tetragonal KLaO6Ti2 in P4/mmm, tetragonal, under biaxial strain of +1.5% in the (100) plane by PBE (remark: doubtful) => hole eff. mass (directional harmonic avg.) 1.132 mₑ
orthorhombic Ca2MgMn3 in Ama2, orthorhombic by PBE => lattice constant a 9.761 angstrom, cell parameter along the b axis 9.651 angstrom, c 5.513 angstrom
Ga2AlPAs2 in Pm, +2% biaxial strain in the (001) plane, other dimensions held by PBEsol => hole eff. mass (directional harmonic avg.) 0.138 mₑ, elastic strain energy 9.877 meV atom⁻¹, average of the two in-plane principal stresses (tension taken as positive) 3.497 GPa
trigonal Cd6S5Se in P3m1, trigonal by PBEsol => CBM effective mass 0.10 mₑ
tetragonal SbSmTe in P4/nmm, tetragonal, strained +2.25% in shear between [110] and [001] by PET-OMat-S (machine-learned potential) => elastic strain energy 1.336 meV atom⁻¹, tangential stress 0.652 GPa
orthorhombic Ba2F12TaY in C222, orthorhombic, -1% uniaxial deformation along [010] by AM05 (remark: doubtful) => hole eff. mass (directional harmonic avg.) 6.138 mₑ
monoclinic PtS4Ta in P2/m, monoclinic by LAK => calculated band gap E_g 0.0 eV
tetragonal CdCsF4Li in P4/mmm, tetragonal by HSE06 => calculated band gap E_g 5.0 eV
trigonal C4TaZr5 in P3m1, trigonal by PBE => electronic density of states near the Fermi level (within about 0.2 eV) 0.540 states/eV per atom
tetragonal C5Si4Zr in I-4, tetragonal by PBEsol => mean atomic volume 11 Å^3/atom
hcp Li in P63/mmc, +3.6% biaxial strain in the (11-20) plane by SevenNet-l3i5 (machine-learned potential) => lowest ω_opt(Γ) (< 0 if imaginary) 70.08 cm⁻¹
monoclinic Ge5Sn7 in Cm, monoclinic by PBEsol => density 5.583 g/cm³, mean nearest-neighbour distance 2.615 angstrom, lattice constant a 22.66 angstrom, cell parameter along the b axis 4.355 angstrom, c 7.197 angstrom, angle β between the conventional lattice vectors a and c 90.05 deg
half-Heusler AuLiSb by PBEsol => calculated band gap E_g 0.0 eV
monoclinic GeSi2 in Cm, monoclinic, -2% uniaxial deformation along [100] by HSE06@PBE => calculated minimum vertical band gap 0.937 eV
InGaS2 in P4/mmm by PET-MAD-S 1.6 (machine-learned potential) => ΔH_f -0.5 eV per atom
rhombohedral K2NbO6Ta in R3m, rhombohedral, under biaxial strain of +1.5% in the (0001) plane by HSE06 => calculated minimum vertical band gap 3.684 eV
monoclinic MnS4Sb2, under biaxial strain of +1.5% in the (001) plane by r2SCAN => net magnetization 0.7 μB per atom
orthorhombic Ni2Pd3PtSi3 in Amm2, orthorhombic by WC => calculated band gap E_g 0.0 eV
orthorhombic CuGa4Ru in Pmmm, orthorhombic, under biaxial strain of +0.75% in the (001) plane by MACE-MPA-0 (machine-learned potential) => elastic strain energy 0.779 meV atom⁻¹, average of the two in-plane principal stresses (tension taken as positive) 1.037 GPa
rhombohedral K4P2Zn in R-3m, rhombohedral, +4.5% (0001) biaxial strain, out-of-plane dimension fixed by PBEsol (remark: without LO-TO splitting) => highest Γ-point phonon frequency 405 cm⁻¹; vs experiment: unstrained K4P2Zn (R-3m): highest zone-centre phonon 415 cm⁻¹ (powder, far-infrared absorption)
ilmenite-type magnesium metasilicate by r2SCANh => calculated band gap E_g 7.6 eV; vs experiment: MgSiO3 (enstatite, Pbca): band gap 8.8 eV (300 K, normal-incidence specular reflectance)
Pb2SnTiO6 in P4/mmm, at 6 GPa by PBEsol => calculated band gap E_g 1.8 eV
orthorhombic Fe4Ge2Lu in Pnnm, orthorhombic by PBE => mean atomic volume 14 Å^3/atom
monoclinic O8Ti3Zr in P2/m, monoclinic, under biaxial strain of -3% in the (010) plane by rigid-ion Morse (force field) => mean atomic volume 11 Å^3/atom